formula; space group; system; functional; remark; result; experiment
InAlSb2; P-4m2; -; MS1; -; computed Eg (direct) 0.782 eV; -
H₄SnNI₃; R3; -; GAM; -; average volume per atom 30 A^3/atom; -
NbO; P6̄m2; -; MS2; -; average volume per atom 11 A^3/atom; NbO (Pm-3m): volume = 12.44 Å³/atom (diffraction)
In₄HgSeTe₂; P2/m; at a pressure of 1 GPa; DFT-r2SCAN; -; "maximum first-shell bond length around selenium 2.964 Å; ΔV/V -2.309 %"; -
In₂GaAl₂Sb₅; I4̄m2; -; evGW@r2SCAN; -; computed band gap Eg 1.2 eV; -
ZrVSe₄; C2/m; -; DFT (LDA); -; "mean density of states in a window of roughly ±0.2 eV centred on EF 0.655 states/eV per atom; spin polarisation in the vicinity of the Fermi level 79.29 %; maximum site-projected spin moment 1.166 μB"; -
ordered AlP₀.₈As₀.₂; I4̄m2; -; SCAN; doubtful: it includes the strain energy of another functional's geometry; E_f -0.7 eV per atom; -
CaZnSi; P6₃/mmc; -; DFT-r2SCAN; without LO-TO splitting; highest phonon wavenumber at q = 0 (without LO–TO splitting) 324 cm⁻¹; -
SrLaIr; P3m1; -; vdW-DF-C09; -; E_f -0.3 eV per atom; -
Mo; -; -1% strain applied along the [110] axis; DFT-HSE06; -; computed band gap Eg 0.0 eV; unstrained Mo (Im-3m): band gap = 0 eV (a metal, no gap)
Ti3ZnAl3Si2; P-62m; on the lattice of Sc3ZnAl3Si2; PBEsol+SOC; -; net spin moment 0.1 μB per atom; -
CaRh3SiGe; P-6m2; -; optB88-vdW; -; computed band gap Eg 0.0 eV; -
SrCuIrGe₂; I4̄m2; -; WC; -; mean density of states in a window of roughly ±0.2 eV centred on EF 0.519 states/eV per atom; -
Ag₂ZnSiO₄; Pc; +1% strain applied along the [001] axis; DFT-HSE06; -; average volume per atom 13 A^3/atom; unstrained Ag2ZnSiO4 (Pc): volume = 12.98 Å³/atom (diffraction)
Ag₂Si; P4/nmm; -; DFT-HSE06; -; average volume per atom 18 A^3/atom; -
ordered AlP₀.₂₅Sb₀.₇₅; I4̄2m; -; vdW-DF2; -; computed band gap Eg 0.9 eV; -